AlPO4 in Imma was studied in DFT (r2SCAN), where its computed gap's slope with the logarithm of the volume equals -13.50 eV, its gap's slope with pressure equals 78.1 meV per GPa and its computed least direct gap's slope with the logarithm of the volume equals -13.50 eV.
Within DFT (r2SCAN), Bi2S5Sn in P2_1/m, no. 11 is found to have a volume of 26 Å³/atom.
Co8CsF8LiMg3O40Si16 in C2/m, no. 12 was studied in r²SCAN+U+rVV10 (remark: the magnetic order is undecided), where its net moment equals 0.3 μB/atom.
Within DFT (r2SCAN), CaS4Sc2 in Cmcm, no. 63 is found to have a volume of 21 Å³/atom. Experiment gives CaS4Sc2 (Pnma) a volume of 20.63 Å³/atom (diffraction).
Within r²SCAN+U+rVV10, CrF7Sn in P2/c, no. 13 is found to have an energy above competing phases of 26 meV/atom.
In2Mg5S8 in P-3m1, no. 164 was studied in r²SCAN+rVV10, where its energy of formation equals -1.4 eV/atom.
Within DFT (r2SCAN), ZnRh2O5 in Pnma is found to have an energy of formation of -1.1 eV/atom.
Within DFT (r2SCAN), a (103)-oriented surface of Be4CCaN2 in P4/mmm, no. 123 is found to have a surface energy of 1.4 J/m2.
Within DFT (r2SCAN), Mn2Co4Ga in Immm is found to have a net moment of 1.6 μB/atom.
Within DFT (r2SCAN), Cr3PoTe3 in Cm, no. 8 is found to have an energy of formation of -0.4 eV/atom.
Br6FeMn2 in Pnnm, no. 58 was studied in r²SCAN+rVV10, where its net moment equals 0.0 μB/atom.
Within DFT-PBEsol, InNi2Pd11Te4 in P4/mmm, no. 123 is found to have a net moment of 0.0 μB/atom.
PmSn3U in Immm, no. 71 was studied in DFT (r2SCAN), where its density equals 8.87 g/cm³, its energy above competing phases equals -1 meV/atom and its states at Fermi level equals 0.66 per eV per atom.
Within PBEsol+DMFT at 600 K, paramagnetic, Ca2FeN3 in C2/c, no. 15 (double counting: following, bands: pbesol, kelvin: 600) is found to have a paramagnet's gap by DMFT of 0.0 eV, a lasting local moment by DMFT of 1.06 μB and an instantaneous local moment by DMFT of 2.01 μB.
Within DFT (r2SCAN), CaFN in C2/m, no. 12 is found to have a volume of 14 Å³/atom.
Ba2O6Ru in C2/m, no. 12 was studied in DFT (r2SCAN), where its energy of formation equals -1.9 eV/atom.
BiO4Si2 in C2, no. 5 was studied in PET-OMat, harmonic, on a structure that the potential relaxed and DFT didn't, where its lowest optical phonon at Γ (negative if imaginary) by a learned potential equals -3 cm⁻¹, its highest phonon at Γ without the LO shift by a learned potential equals 1200 cm⁻¹, its lowest phonon among the waves that double the cell (negative if imaginary) by a learned potential equals -2 cm⁻¹ and its top of the phonon spectrum by a learned potential equals 1200 cm⁻¹.
CuNiO3 in R-3, no. 148 was studied in DFT (r2SCAN), where its volume equals 9 Å³/atom.
Within DFT (r2SCAN), a (001)-oriented surface of La3Ni4 in Cmcm, no. 63 (NM calculation) is found to have a work function of 2.6 eV.
niobium monofluoride in C2/m, no. 12 was studied in DFT (r2SCAN), where its energy of formation equals -2.0 eV/atom.
CuHfO6Y2 in P2_1/c, no. 14 was studied in DFT (r2SCAN), where its volume equals 12 Å³/atom.
Within DFT (r2SCAN), FeCuAl2 in P4/mmm is found to have a net moment of 0.0 μB/atom.
WAl2As4 in P1 was studied in r²SCAN+rVV10, where its volume equals 20 Å³/atom.
Within DFT (r2SCAN), CsSrI3 in Cmcm is found to have a bulk modulus of 13 GPa.
FeZr2 in I4/mmm, no. 139 was studied in DFT (r2SCAN), where its density equals 7.03 g/cm³, its cohesive energy equals 5.33 eV/atom and its states at Fermi level equals 1.168 per eV per atom.
A (100)-oriented surface of Al2Mn2O7 in P2/m, no. 10 was studied in DFT (r2SCAN) (remark: may be polar), where its surface energy equals 1.1 J/m2.
Within DFT (r2SCAN), CaCdO6PrSb in Pc, no. 7 is found to have an energy of formation of -2.5 eV/atom.
F4Fe3O2 in P4_2/mnm, no. 136 was studied in DFT (r2SCAN), where its largest atomic moment equals 3.73 μB, its magnetisation equals 0.00 T, its size of the spin polarisation at Fermi level equals 0.00 % and its lead of parallel spins over the best other order equals -181.7 meV per magnetic atom.
Mg2CrAu in P4/mmm was studied in DFT (r2SCAN), where its density equals 6.96 g/cm³, its energy above competing phases equals 148 meV/atom, its cohesive energy equals 2.82 eV/atom and its states at Fermi level equals 0.35 per eV per atom.
Within DFT (r2SCAN), Al2O7V2 in P-1, no. 2 (NM calculation) is found to have a shear modulus of 127 GPa and a Young's modulus of 318 GPa.
Within r²SCAN+U, GaO6Sc2Ti in R3, no. 146 (remark: the magnetic order is undecided) is found to have a net moment of 0.1 μB/atom.
BeNa2S2 in Ibam, no. 72 was studied in r²SCAN+rVV10, where its net moment equals 0.0 μB/atom.